Computed values

Crystal  Space group  Functional  Remark  Result  experimental value
Ba2Fe2O5  Cmcm, no. 63  r²SCAN+U  -  largest atomic magnetic moment 3.67 Bohr magnetons; saturation magnetization 0.00 T; FM stabilisation energy against the most favourable competing order -228.1 meV per magnetic atom  BaFeO2.5 (monoclinic vacancy-ordered perovskite, P21/c): ordered moment 4.2 μB (for Fe, 300 K, neutron powder diffraction)
Sr3CrO5  Pmmm, no. 47  r²SCAN+U  the magnetic order is undecided  largest atomic magnetic moment 1.66 Bohr magnetons; saturation magnetization 0.00 T; spin polarization ratio at the Fermi energy (absolute value) 0.0 %; FM stabilisation energy against the most favourable competing order -4 meV per magnetic atom  -
NaFe2O4  P-1, no. 2  r²SCAN  -  largest atomic magnetic moment 3.86 Bohr magnetons; saturation magnetization 0.00 T; FM stabilisation energy against the most favourable competing order -127.7 meV per magnetic atom  -
V6Ge2C  P-62m, no. 189  r²SCAN  -  largest atomic magnetic moment 0.34 Bohr magnetons; saturation magnetization 0.07 T; spin polarization ratio at the Fermi energy (absolute value) 3 %  -
ReF6  C2/c, no. 15  r²SCAN+rVV10  the magnetic order is undecided  largest atomic magnetic moment 0.43 Bohr magnetons; saturation magnetization 0.12 T; FM stabilisation energy against the most favourable competing order 0.0 meV per magnetic atom  -
NiMn12Cl26  P-3, no. 147  r²SCAN+U  -  largest atomic magnetic moment 4.50 Bohr magnetons; saturation magnetization 0.76 T; FM stabilisation energy against the most favourable competing order -10 meV per magnetic atom  -
CsCl-type NdHg  -  r²SCAN  4f moments left out  largest atomic magnetic moment 0.23 Bohr magnetons; saturation magnetization 0.10 T; spin polarization ratio at the Fermi energy (absolute value) 48 %; FM stabilisation energy against the most favourable competing order 24 meV per magnetic atom  -
RbCoBr3  P63/mmc, no. 194  r²SCAN+rVV10  -  largest atomic magnetic moment 2.57 Bohr magnetons; saturation magnetization 0.00 T  ordered moment 3.4 μB (for Co, 4.4 K)